DFT results

MnSnO₃ (manganese metastannate) (R3c, No. 161) was studied in PBEsol, where its largest single-site spin moment (m_max) equals 3.896 μB. AgNi (P4/mmm, No. 123) was studied in PBE, where its largest single-site spin moment (m_max) equals 0.339 μB. EuS (europium(II) sulfide) (Fm3̄m, No. 225) was studied in PW91, where its largest single-site spin moment (m_max) equals 6.723 μB. A (010)-oriented surface of MnNa₂Cl₄ (Pbam, No. 55) (17.6 Å film) was studied in PBEsol, where its largest single-site spin moment (m_max) equals 4.289 μB. Within PBE, a neutral missing C atom in 2H-silicon carbide (P6₃mc, No. 186) (36-atom cell) is found to have a largest single-site spin moment (m_max) of 0.178 μB. Within PBEsol, N substituting for O in rutile-type ZrO2 (P42/mnm) (1 in 16) (remark: doubtful) is found to have a largest single-site spin moment (m_max) of 0.490 μB. Within PBEsol, L11 CuNi is found to have a largest single-site spin moment (m_max) of 0.000 μB. MnSe (R-3m) was studied in PBE, where its largest single-site spin moment (m_max) equals 4.164 μB. Within r2SCAN, Sc₂BiTiO₆ (R3, No. 146) is found to have a largest single-site spin moment (m_max) of 0.264 μB. A (112̄0)-oriented surface of Al₂GaEuAs (P3m1, No. 156) (8.5 Å film) was studied in PBEsol, where its largest single-site spin moment (m_max) equals 6.781 μB. Within PBE, 4H-Mn₂SrBaO₆ (remark: not the ground state) is found to have a largest single-site spin moment (m_max) of 2.688 μB. clinopyroxene CoCaSi₂O₆ was studied in rVV10+U, where its largest single-site spin moment (m_max) equals 2.766 μB. Experiment gives it an ordered moment of 3.3 μB (for Co, give or take 0.15, by neutron diffraction, on a powder). A nanosheet of CdCl2-type cobalt(II) chloride (2 layers) was studied in LDA+U, where its largest single-site spin moment (m_max) equals 2.539 μB. Ru substituting for Co in CsCl-type CoSi (Pm-3m) (1 in 16) was studied in r2SCAN, where its largest single-site spin moment (m_max) equals 1.005 μB. Within PBE, a neutral missing O atom in Co₃O₄ (tricobalt tetroxide) (I4₁/amd, No. 141) (28-atom cell) is found to have a largest single-site spin moment (m_max) of 2.337 μB. Neutral Ga on the Te site in a sheet of GaTe (gallium telluride) (36-atom cell) was studied in r2SCAN, where its largest single-site spin moment (m_max) equals 0.118 μB. Within PBEsol, FeCrAs₂ (Pmc2₁, No. 26) is found to have a largest single-site spin moment (m_max) of 1.233 μB. Within rev-vdW-DF2, CrAlO2Cl2 (Pmm2) is found to have a largest single-site spin moment (m_max) of 2.808 μB. Within PBEsol+U, NiSb2O4 (P42/mbc) (remark: not the ground state) is found to have a largest single-site spin moment (m_max) of 1.797 μB. Within WC, V substituting for Si (site 1 of 2) in ZrSi5N8 (I-4) (1 in 10) is found to have a largest single-site spin moment (m_max) of 0.647 μB. A sheet of CrPSe4 (C2/m) (2 layers) was studied in HSE06, where its largest single-site spin moment (m_max) equals 3.159 μB. Within PBEsol, hetaerolite (zinc manganite) (remark: not the ground state) is found to have a largest single-site spin moment (m_max) of 3.177 μB. A (100)-oriented surface of TiVO₄ (Cmmm, No. 65) (6.5 Å film) was studied in PBE, where its largest single-site spin moment (m_max) equals 0.974 μB. Within PBEsol, Ni₂CaO₄ (C2/c, No. 15) is found to have a largest single-site spin moment (m_max) of 0.662 μB.